Computed values

With HSE, we obtain for PdAu2In (space group F-43m, cubic) a computed band gap of 0.00 eV.

Calculations on InAl7N5AsP2 (space group Pm, monoclinic) with r²SCAN yield a density of 3.653 g/cm³, a mean distance to the nearest neighbour of 2.016 Å, a lattice constant a of 6.003 Å, a lattice constant b of 3.453 Å, a lattice constant c of 11.20 Å and a β of the conventional cell of 90.30 °.

Experiment gives CrSi2 (P6422) a volume of 12.02 Å³/atom (diffraction). Calculations on CrSi2 (chromium disilicide) (space group P4/mmm, tetragonal) with OFR2 (remark: not the ground state) yield a volume of 13.4 Å³ per atom.

With HSE, we obtain for WMnFeAl (space group F-43m, cubic) (remark: doubtful) a computed smallest direct gap of 0.513 eV.

With SevenNet-l3i5 (machine-learned potential), we obtain for Sr4Sb2O (space group I4mm, tetragonal) a bulk modulus of 37 GPa.

Calculations on NaMgRhH6 (space group F-43m, cubic) with r²SCAN yield a hole mass (harmonic mean over directions) of 0.786 m_e.

With PET-OMat-S (machine-learned potential), we obtain for RbPbSbCl6 (space group P312, trigonal) (external pressure of 0.5 GPa) a volume of 35.6 Å³ per atom.

With TASK, we obtain for Y3Fe2Zn (space group P4/mmm, tetragonal) a net moment of 0.53 μB per atom.

Calculations on AgPdAu6 (space group I4/mmm, tetragonal) with HSEsol (remark: doubtful) yield a density of states within about 0.2 eV of the Fermi level of 0.283 states/eV per atom.

Calculations on Y3CuZn2Al3 (space group P-62m) with r²SCAN yield a resistivity from phonons at 300 K (in the basal plane) of 83.06 μΩ cm, a resistivity from phonons at 300 K (along c) of 45.60 μΩ cm, an electron-phonon coupling constant λ of 0.442 and an electrons' mean free path at 300 K of 4.475 nm.

With HSE, we obtain for InAl2GaAsBi3 (space group Pm, monoclinic) (external pressure of 2 GPa) a volume of 29.8 Å³ per atom.

With rMS-RPBEl, we obtain for InB3P2As2 (space group P3m1, trigonal) a volume of 16.5 Å³ per atom.